{"formula": "NiSi₂", "sg": "I4/mmm, No. 139", "xc": "r2SCAN", "volume [Å³ per atom]": 12.5, "experiment": "NiSi2 (Fm-3m): volume 13.17 Å³/atom (diffraction)"}